DFT results

According to PBE+U, Fe2HgF6 (P42/mnm) has a largest atomic spin magnetic moment of 3.780 μB. According to DFT (PBEsol), cubic CsMoF₃ (Pm3̄m) (in the CsMnF₃ lattice) has a largest atomic spin magnetic moment of 1.297 μB. At the DFT (PBE) level, chromium vanadate-III (under uniaxial strain of -1% in the [001] direction) shows a largest atomic spin magnetic moment of 2.299 μB, an E(ε) − E(0) of 0.589 meV/atom and a tension-positive uniaxial stress of -1.435 GPa. When unstrained CrVO4 (CrVO4 type, Cmcm) is measured, the ordered moment is 2.1 μB (for Cr, neutron diffraction). According to hybrid DFT (HSE06), zincblende iron(II) oxide (in the ZnO lattice) has a largest atomic spin magnetic moment of 3.802 μB. In experiments on FeO (Fm-3m), the ordered moment is 4.03 μB (for Fe, for the composition Fe₀.₉₉O, at 8 K, by neutron diffraction, on a powder). According to RPBE, tetragonal Pb₂MnHgO₄ (P4/mmm) (under 5 GPa) has a largest atomic spin magnetic moment of 2.474 μB. At the DFT (r2SCAN) level, triclinic Ba₆TiV₅O₁₈ (P1) shows a largest atomic spin magnetic moment of 1.700 μB. According to DFT (PBE), Fe2SSe (P21/m) (-3% uniaxial strain along [100]) has a largest atomic spin magnetic moment of 2.656 μB, an E(ε) − E(0) of 3.305 meV/atom and a tension-positive uniaxial stress of -2.331 GPa. At the PBE+U level, monoclinic InFeF₄ (C2/c) shows a largest atomic spin magnetic moment of 4.400 μB. According to DFT (PBEsol), rhombohedral Ni₂Cu₃ (R3̄m) (uniaxial [0001] strain of +3%, laterally clamped) (remark: doubtful) has a largest atomic spin magnetic moment of 0.146 μB. According to PBE+U, triclinic Sr₃Fe₂VO₈ (P1) has a largest atomic spin magnetic moment of 4.260 μB. According to PBE+U, orthorhombic Tl₂MnO₃ (Pnma) has a largest atomic spin magnetic moment of 3.310 μB. At the HSEsol level, orthorhombic RuNbO₄ (Cmmm) (uniaxial [100] strain of +1.6%, laterally clamped) shows a largest atomic spin magnetic moment of 0.734 μB.